First-principles data

Compound, Space group, Case, Theory, Result, measured
cubic InKCs2H6, "Fm-3m, no. 225", -, r²SCAN, magnetic moment 0.00 μB per atom, -
tetragonal Na2GeN2, "P-4m2, no. 115", -, HSEsol, theoretical least direct gap 1.84 eV; density 4.21 g/cm³; energy above competing phases 255 meV/atom, -
rhombohedral Hg2TlLi3Te4, "R3m, no. 160", -, r²SCAN, magnetic moment 0.00 μB per atom, -
monoclinic strontium bromide (SrBr2), "P21/c, no. 14", -, the RPA on the volume (on PBEsol's orbitals), volume by the RPA 33.40 Å³ per atom, SrBr2 (P4/n): volume 32.22 Å³/atom (diffraction)
monoclinic NiBaKO3, "P21/m, no. 11", -, r2SCAN+U, volume 18.0 Å³ per atom, -
cubic VScBa2O6, "Fm-3m, no. 225", "gap: HSE06, wavelength: 589, thickness: 500", "r2SCAN+rVV10 with independent particles and HSE06's gap, at 589 nm", "refractive index at 589 nm, if that lies below the direct gap 2.51; birefringence at 589 nm, if that lies below the direct gap 0.000", -
cubic Rh9Fe7, "Pm-3m, no. 221", -, r²SCAN, largest atomic moment 3.46 μB; magnetisation 1.78 T; size of the spin polarisation at Fermi level 63 %; lead of parallel spins over the best other order 32 meV per magnetic atom, -
MgFeP, P-62m, -, r²SCAN, formation energy -0.42 eV per atom, -
hexagonal thallium(I) fluoride (TlF), "P63/mmc, no. 194", -, r2SCAN+rVV10, theoretical band gap 3.03 eV, -
trirutile MoCr2O6, -, -, r2SCAN+rVV10, formation energy -2.33 eV per atom, -
cubic Ir2Hf, "Fd-3m, no. 227", -, GGA-PBE, magnetic moment 0.00 μB per atom, -
hexagonal Pt6ThB3, "P-6m2, no. 187", -, r²SCAN, density 14.91 g/cm³; cohesive energy 6.46 eV/atom; states at Fermi level 0.32 per eV per atom, -
K2NaAlH5, C2, gap: G0W0, the Bethe-Salpeter equation (on r2SCAN's bands), binding energy of the lowest singlet exciton by the Bethe-Salpeter equation 0.332 eV; height of the first bright exciton above the lowest singlet 37 meV; separation of the lowest singlet from the first that isn't dark 0.000 meV; total oscillator strength of the first bright exciton 0.44 per nm³; best-polarised oscillator strength of the first bright exciton 1.3 per nm³; height of the lowest singlet exciton above the lowest triplet 136.3 meV, -
orthorhombic Lu3LaO6, "Pmc21, no. 26", -, r²SCAN, magnetic moment 0.00 μB per atom, -
triclinic dibromine trioxide (Br2O3), "P1, no. 1", compare: elements, LDA, volume in LDA 18.87 Å³ per atom; formation energy in LDA 0.059 eV per atom, -
Cs3CdBr5, I4/mcm, -, r2SCAN+rVV10, volume 39.0 Å³ per atom, volume 40.29 Å³/atom (diffraction)